First-principles data

## Sn3Ge2Pb7 in Cm
hybrid DFT (HSE06) results
volume: 36.7 Å³/atom

## ZnRb2GeTe4 in I-42m
OFR2 results
volume: 33.0 Å³/atom

## Pt3Sn in P63/mmc
optPBE-vdW results
volume: 17.0 Å³/atom
measured: Pt3Sn (Pm-3m): volume = 16.00 Å³/atom (diffraction)

## Pt5Y in F-43m
DFT (r2SCAN) results
volume: 17.4 Å³/atom

## W5Nb3 in I-4m2
DFT (r2SCAN) results
volume: 16.5 Å³/atom

## RuTi2Si2 in Immm, (001) biaxial strain, ε = -0.8%
r2SCAN+SOC results
volume: 14.5 Å³/atom

## ordered Hf0.25Zr0.75S0.5SeTe0.5 in Cm
rVV10 results
volume: 27.1 Å³/atom

## RhPSe in P213
GAM results
volume: 17.0 Å³/atom

## ScRbS2O8 in P-3m1
r2SCAN+D3(BJ)-ATM results
volume: 15.6 Å³/atom

## ordered Hf0.5Zr0.5Cu in P4mm
DFT (PBEsol) results
volume: 16.6 Å³/atom

## RuSrO3 in Imma
PET-OMat-S (machine-learned potential) results
volume: 12.4 Å³/atom
measured: RuSrO3 (Pnma): volume = 12.08 Å³/atom (diffraction)

## GaAg2BSSe3 in P1, (001) biaxial strain, ε = +2%
DFT (PBEsol) results
volume: 20.6 Å³/atom

## ordered CuGe2Sb2.5As0.5 in Cm
PET-OMat-S (machine-learned potential) results
volume: 27.7 Å³/atom

## AuMoTi2 in Fm-3m
DFT (PBEsol) results
volume: 15.6 Å³/atom

## Ta2O5 in Cmmm, at 9 GPa
hybrid DFT (HSE06) results
volume: 13.3 Å³/atom
measured: Ta2O5 (Pmmm) at ambient pressure: volume = 12.73 Å³/atom (diffraction)

## WPd2 in I4/mmm
DFT (PBEsol) results
volume: 14.8 Å³/atom